Calculated properties

According to r²SCAN, MnO (manganese monoxide) (Cmc21, no. 36) has a cell volume per atom of 12.8 Å3/atom. When MnO (Fm-3m) is measured, the volume is 11.02 Å³/atom (diffraction).
At the LDA level, AsSCl (P63mc, no. 186) shows a hole effective mass mh* harmonically averaged over directions of 0.890 m_0, an arithmetic mean of the Voigt and Reuss shear moduli of 18.89 GPa, an isotropic Young's modulus in the Voigt–Reuss–Hill (VRH) scheme of 47.78 GPa, a single-crystal elastic constant C11 of 94.58 GPa and a single-crystal elastic constant C12 of 33.64 GPa.